InAl3SbAs3 (No. 156) / PET-OMat-S (machine-learned potential) / volume: 26.6 Å^3/atom
SrSnO3 (No. 148) / HSE06 / volume: 14.7 Å^3/atom [experiment: SrSnO3 (Pnma): volume = 13.07 Å³/atom (diffraction)]
Ti3PtO (No. 221) / PBEsol / volume: 13.2 Å^3/atom
Pd4Ag (No. 166), +2% strain applied along the [11-20] axis / EAM (force field) / volume: 15.2 Å^3/atom
Ti3Ag2Al (No. 123) / PET-OMat-S (machine-learned potential) / volume: 16.8 Å^3/atom
PtGe2SSe2 (P3m1) / PET-MAD-S 1.6 (machine-learned potential) / volume: 19.7 Å^3/atom
Rb2TiBr4I2 (No. 12) / PET-OMat-S (machine-learned potential) / volume: 38.8 Å^3/atom
Ta8V (No. 139) / r2SCAN / volume: 17.6 Å^3/atom
Mg3Al2SiO8 (No. 8), +1% equibiaxial strain in (010) / r2SCAN / volume: 10.0 Å^3/atom
ZrNbMo2Cr4C4 (No. 107), at a pressure of 5 GPa / HISS / volume: 11.0 Å^3/atom
Y2Pt4ZnGa3 (P-4m2) / mBEEF / volume: 17.9 Å^3/atom
PbO2 (No. 141), +2% equibiaxial strain in (100) / r2SCAN / volume: 16.4 Å^3/atom [experiment: unstrained PbO2 (P42/mnm): volume = 13.88 Å³/atom (diffraction)]
ordered Sn0.5Ge0.5 (No. 12), +0.8% equibiaxial strain in (001) / PBEsol / volume: 28.8 Å^3/atom
CsLiZrF6 (P312), -3% biaxial strain in the (0001) plane / PBEsol / volume: 17.9 Å^3/atom
Ge2H2Cl4 (No. 14) / r2SCAN+rVV10 / volume: 22.9 Å^3/atom
W4Mo3 (I4/mmm), +2% uniaxial strain along [110] / PBEsol / volume: 15.7 Å^3/atom